{"compound": "SrSnO2S", "space_group": "P4/mmm", "method": "DFT-PBE", "remark": "doubtful", "DOS near E_F (about ±0.2 eV) [states/eV per atom]": 0.071}
{"compound": "AuAlO2", "space_group": "P4/mmm", "method": "DFT-r2SCAN", "remark": "doubtful: the average over energy may be far from the value at the Fermi level itself, and can even change the other way", "DOS near E_F (about ±0.2 eV) [states/eV per atom]": 0.396}
{"compound": "SnPb4Si", "space_group": "P3m1", "method": "DFT-PBE", "DOS near E_F (about ±0.4 eV) [states/eV per atom]": 0.303}
{"compound": "Zr3N4", "space_group": "Fd-3m", "method": "PET-OMAD-S (machine-learned potential)", "mean atomic volume [Å^3/atom]": 13.3, "observed": "Zr3N4 (I-43d): volume 10.94 Å³/atom (diffraction)"}